DFT results

HSE06 run on CdI2-type tin(IV) selenide, -2.25% uniaxial strain along [0001] finished: calculated bandgap = 0.71 eV; vs lab value: unstrained SnSe2 (P-3m1): band gap 1.23 eV (piezoreflectance and absorption)
r2SCAN run on zinc(II) oxide (P4₂/mnm), at 6 GPa finished: calculated lowest direct bandgap = 1.283 eV; vs lab value: ZnO (P63mc) at ambient pressure: band gap 3.37 eV (powder, 10 K, photoluminescence)